{"formula": "tetragonal Pb1 S2 Zn1", "sg": "P4mm", "xc": "SCAN", "computed band gap [eV]": 0.00}
{"formula": "rhombohedral NaOH (sodium hydroxide)", "sg": "R3m", "xc": "mBJ", "computed smallest direct gap [eV]": 6.959}
{"formula": "rhombohedral Bi1 O6 Ru2 Ti1", "sg": "R3", "xc": "DFT-PBE", "density of states within about 0.2 eV of the Fermi level [states/eV per atom]": 0.521, "spin polarisation near the Fermi level [%]": -72.01, "largest spin moment on one atom [μB]": 0.390}
{"formula": "hexagonal Mo1 Se4 W1", "sg": "P-6m2", "case": "[1-100]–[11-20] shear strain: +1.2%", "xc": "SevenNet-l3i5+D3(BJ) (machine-learned potential)", "energy relative to the unstrained cell [meV/atom]": 0.352, "shear stress [GPa]": 0.478}
{"formula": "NiAs-type MoN", "sg": "P63/mmc", "xc": "RPBE", "density of states within about 0.2 eV of the Fermi level [states/eV per atom]": 0.467, "mean Fermi velocity [10⁵ m/s]": 6.932}
{"formula": "monoclinic Fe1 Ru1 S4", "sg": "P2/m", "case": "biaxial ε∥ = +1%, (010) plane", "xc": "DFT-PBEsol", "volume [Å³/atom]": 14.2}
{"formula": "Mo6SnS8", "sg": "R-3", "case": "+0.8% uniaxial strain along [0001]", "xc": "GFN1-xTB (tight binding)", "volume [Å³/atom]": 18.8, "measured": "unstrained Mo6SnS8 (R-3): volume = 18.54 Å³/atom (diffraction)"}
{"formula": "monoclinic Pb8 S7 Se1", "sg": "P2/m", "case": "biaxial ε∥ = +0.75%, (001) plane", "xc": "DFT (r2SCAN)", "volume [Å³/atom]": 27.2}
{"formula": "trigonal Mo4 S3 Se5", "sg": "P3m1", "case": "P3m1 ordering, 25% unlike pairs", "xc": "DFT (LDA)", "volume [Å³/atom]": 18.6}
{"formula": "orthorhombic Ga2 N5 Sc2 Y1", "sg": "Imm2", "case": "-1.6% uniaxial deformation along [001]", "xc": "PET-OMAD-S+D3(BJ) (machine-learned potential)", "energy relative to the unstrained cell [meV/atom]": 3.105, "uniaxial stress, positive in tension [GPa]": -5.753}
{"formula": "monoclinic As4 Ba3 Sn2", "sg": "P2₁/c", "xc": "DFT (LDA)", "hole mass (harmonic mean over directions) [m_e]": 1.056}
{"formula": "orthorhombic MnAs (manganese arsenide)", "sg": "Pnma", "xc": "DFT-PBE", "net moment [μB/atom]": 0.81, "measured": "MnAs (hexagonal NiAs-type, P63/mmc): saturation moment per atom = 1.7 μB (single crystal, 0 K, magnetization)"}
{"formula": "V2W2SSe7", "sg": "P3m1", "case": "on the lattice of Nb2W2SSe7", "xc": "PBE+D3(BJ)", "mean distance to the nearest neighbour [Å]": 2.501, "mean distance from the V site to its 6 nearest neighbours [Å]": 2.492}
{"formula": "triclinic Ag4 Cu3 F12 Fe1", "sg": "P-1", "xc": "PBE+U", "lattice constant a [Å]": 5.728, "lattice constant b [Å]": 5.746, "lattice constant c [Å]": 8.170}
{"formula": "rhombohedral La1 Ni2 Si1", "sg": "R-3m", "xc": "DFT-PBE", "density of states within about 0.2 eV of the Fermi level [states/eV per atom]": 0.744, "mean Fermi velocity [10⁵ m/s]": 4.191}
{"formula": "ScTaPd6", "sg": "P4/mmm", "case": "+3% uniaxial strain along [110]", "xc": "DFT-PBE", "computed band gap [eV]": 0.00}
{"formula": "Heusler MnCo₂Sb", "sg": "Fm-3m", "xc": "DFT-PBE", "remark": "doubtful", "density of states within about 0.2 eV of the Fermi level [states/eV per atom]": 0.310, "spin polarisation near the Fermi level [%]": 46.50}
{"formula": "rhombohedral Al3 As4 Ga2 Sb1", "sg": "R3m", "xc": "DFT-PBE", "remark": "without LO-TO splitting", "top optical phonon [cm-1]": 358}
{"formula": "Fe4STe3", "sg": "I4mm", "xc": "r²SCAN+rVV10", "density of states within about 0.2 eV of the Fermi level [states/eV per atom]": 0.594, "spin polarisation near the Fermi level [%]": 29.89, "largest spin moment on one atom [μB]": 2.502}
{"formula": "orthorhombic Ge1 Ir1 Ni1 Si1", "sg": "Pmc2₁", "case": "+1.2% uniaxial deformation along [001]", "xc": "DFT (LDA)", "density of states within about 0.2 eV of the Fermi level [states/eV per atom]": 0.347, "uniaxial stress, positive in tension [GPa]": 2.288}
{"formula": "monoclinic Al1 B2 Ga1 N4", "sg": "Cm", "case": "biaxial ε∥ = -3%, (100) plane", "xc": "GW (G₀W₀@PBE)", "computed smallest direct gap [eV]": 5.519}
{"formula": "trigonal Ga7 In1 N8", "sg": "P3m1", "xc": "PBE0@PBE", "computed band gap [eV]": 2.76}
{"formula": "cubic Al1 Mo1 Os2", "sg": "Fm-3m", "xc": "DFT-PBEsol", "elastic constant C44 [GPa]": 148.2, "Poisson's ratio (Hill average)": 0.323, "longitudinal speed of sound in a polycrystal [km/s]": 5.624, "transverse speed of sound in a polycrystal [km/s]": 2.876, "elastic Debye temperature [K]": 395.8}
{"formula": "tetragonal Cu3 In3 Ti1 V1", "sg": "P4mm", "xc": "SevenNet-0 (machine-learned potential)", "remark": "doubtful: it relaxed to a cell whose proportions differ from the given one's by over 8%", "volume [Å³/atom]": 16.5}